First-principles data

compound & symmetry & system & functional & remark & V/N [Å3/atom] & expt. \\
\hline
ordered Sr$_2$Si$_{0.5}$Ge$_{0.5}$O$_4$ & F222 & - & vdW-DF3-opt2 & - & 15.5 & - \\
CGaSc$_2$Ti & P4/mmm & - & r²SCAN & - & 16.5 & - \\
Nb10FeRe & I4/mmm & - & r²SCAN & - & 17.2 & - \\
C$_3$SSe$_2$Y$_6$ & C2/m & - & SevenNet-l3i5 (machine-learned potential) & - & 19.9 & - \\
ordered In$_{0.6}$Al$_{0.4}$P$_{0.4}$Sb$_{0.6}$ & R3m & - & PBEsol & - & 28.5 & - \\
Ga3P2Sb & Cm & - & CHGNet 0.3.0 (machine-learned potential) & - & 23.1 & - \\
Cs$_4$PbSb$_4$Sn$_3$ & P3m1 & - & HSE06 & - & 42.0 & - \\
GaInSr & P3m1 & - & r²SCAN & doubtful: it relaxed to a cell whose proportions differ from the given one's by over 8% & 29.1 & - \\
yttrium oxytelluride (Y$_2$O$_2$Te) & I4/mmm & - & LDA & - & 17.9 & - \\
HfLi$_2$Se$_5$Sr$_2$ & C2/m & -1% (001) biaxial strain & BEEF-vdW & doubtful: the cell may not be fully relaxed & 24.8 & - \\
CaCrMnP$_2$ & I-4m2 & - & r²SCAN & doubtful: it relaxed to a cell whose proportions differ from the given one's by over 8% & 16.6 & - \\
cesium monoxide (Cs$_2$O) & P4$_2$/mnm & - & r²SCAN & - & 35.6 & Cs2O (R-3m): volume 33.10 Å³/atom (diffraction) \\